When Nb₂Ba₂O₇ [C2/m] (under an applied pressure of 16 GPa) is calculated with BEEF-vdW, the calculated minimum direct band gap is 2.992 eV.
We ran DFT-PBEsol on ZrGe₅N₈ [R3̄m] and found that its B0 is 210 GPa.
We ran r2SCAN+rVV10 on HfAg₂Br₄Cl₂ [C2/m] and found that its calculated band-gap energy is 2.5 eV.
We ran rMS-RPBEl on Sr4SbCl5 [Immm] and found that its ΔHf is -2.1 eV per atom.
We ran DFT-r2SCAN on CdCN₂ [R3̄m] and found that its Voigt–Reuss–Hill shear modulus is 23.51 GPa, its E_VRH is 65.36 GPa, its maximum zone-centre phonon frequency ω_max of the modelled cell is 2076 cm-1, its Voigt-Reuss-Hill Poisson ratio ν_VRH is 0.390, its polycrystalline P-wave velocity is 5.240 km s⁻¹ and its polycrystalline transverse sound velocity is 2.223 km s⁻¹.
We ran DFT (LDA) on SnGe₄C [I4̄m2] (under an applied pressure of 2 GPa) and found that its calculated band-gap energy is 0.0 eV.
When CdI2-type SiS2 [P-3m1] is calculated with vdW-DF3-opt2, the cell volume per atom is 18 A^3/atom. In experiments on SiS2 (I-42d), the volume is 21.34 Å³/atom (diffraction).
When Rh₅Ni [P6̄m2] is calculated with vdW-DF-cx, the ΔHf is 0.1 eV per atom.